Calculated properties

Calculations on NaSr2AmTi4O12 in P-42m, #111 with r2SCAN yield a mean Bader charge (Na) of 0.90 e, a mean Bader charge (Sr) of 1.62 e, a mean Bader charge (Am) of 2.13 e, a mean Bader charge (Ti) of 2.34 e and a mean Bader charge (O) of -1.30 e.

With r2SCAN, we obtain for the 193Ir Mössbauer effect in Ir2Ga13 in P-1, #2 a quadrupole splitting (Ir) of 2.27 mm/s, a field gradient Vzz (Ir) of 14.0 ×10²¹ V/m² and a field gradient's asymmetry (Ir) of 0.54.

With r²SCAN+SOC, we obtain for CsVP2O7 in P2_1/c, #14 a magnetic anisotropy constant of 0.068 MJ/m³ and a magnetic anisotropy energy of 0.067 meV per magnetic atom.

Calculations on the C(0001) (graphite type)/Au(111) interface with r²SCAN+rVV10 (remark: this method failed its lab check) yield a work of separation of 0.52 J/m² and a work of adhesion (at most twice the metal's surface energy) of 0.52 J/m². As measured, Au on C (diamond) has a work of adhesion of 0.12 J/m² (liquid metal, contact angle).

Calculations on La3RhIn in C2/m with r2SCAN yield a field gradient Vzz (Rh) of -8.59 ×10²¹ V/m², a field gradient's asymmetry (Rh) of 0.11, a field gradient Vzz (In) of -10.6 ×10²¹ V/m², a field gradient's asymmetry (In) of 0.46, a quadrupole coupling size (In) of 199 MHz and a highest NQR line (In) of 32.6 MHz.

Calculations on BaCo2P2 in I4/mmm with r²SCAN+SOC yield an orbital moments (spins along c, Co) of 0.007 μB and an orbital moments (spins along a, Co) of 0.009 μB.

Calculations on a HfNBr/BiTeCl van der Waals heterostructure with r²SCAN+rVV10 with HSE06 band edges yield an electron barrier from the lower sheet into the upper of 1.858 eV.

Calculations on an Al-on-Hf antisite defect in Ca2Al2Hf2O9 in Pbcn, #60 (at the allowed chemical potentials that minimize its formation energy) with r²SCAN with HSE06 band edges yield a formation energy with Fermi level in mid gap of 0.14 eV.

Calculations on CaPuIrO6 in P-31c, #163 with r²SCAN shifted to the HSE06 gap yield a refractive index at 589 nm of 0.75.

With G0W0 and the Wannier-Mott model, for the lowest exciton, which may be dark or indirect, we obtain for AgSbO3 in Fd-3m, #227 (at the r²SCAN equilibrium geometry) (remark: with the binding by the Wannier–Mott model) a theoretical optical gap of 2.53 eV. Experimentally, it has a band gap of 2.3 eV (powder, spectroscopic ellipsometry).

With r²SCAN+SOC, we obtain for Nb2Fe3Ru in R-3m, #166 a magnetic anisotropy constant of -1.97 MJ/m³ and a magnetic anisotropy energy of -0.35 meV per magnetic atom.

With r²SCAN+SOC, we obtain for mobile electrons in GaSbS3 in Pnma, #62 a highest power factor over relaxation time (with a coefficient of at least 100 microvolt per K, 600 K) of 11 ×10¹⁰ W/(m K² s).

Calculations on PbCuIrO5 in C2/m, #12 with r²SCAN+U yield a magnetisation of 0.11 T and a spin polarisation at Fermi level of 2 %.

Calculations on Tl2SnVF6 in Pmmn, #59 with r²SCAN+SOC yield a magnetic anisotropy constant of 0.026 MJ/m³ and a magnetic anisotropy energy of 0.030 meV per magnetic atom.

Calculations on Ca12AuZn6 in Im-3, #204 with r2SCAN yield a spin polarisation at Fermi level of -18 %.

With r²SCAN+rVV10, we obtain for tetragonal BaTiO3(210) on top of chalcopyrite CuAlTe2(110) an interface dipole of -1.38 eV.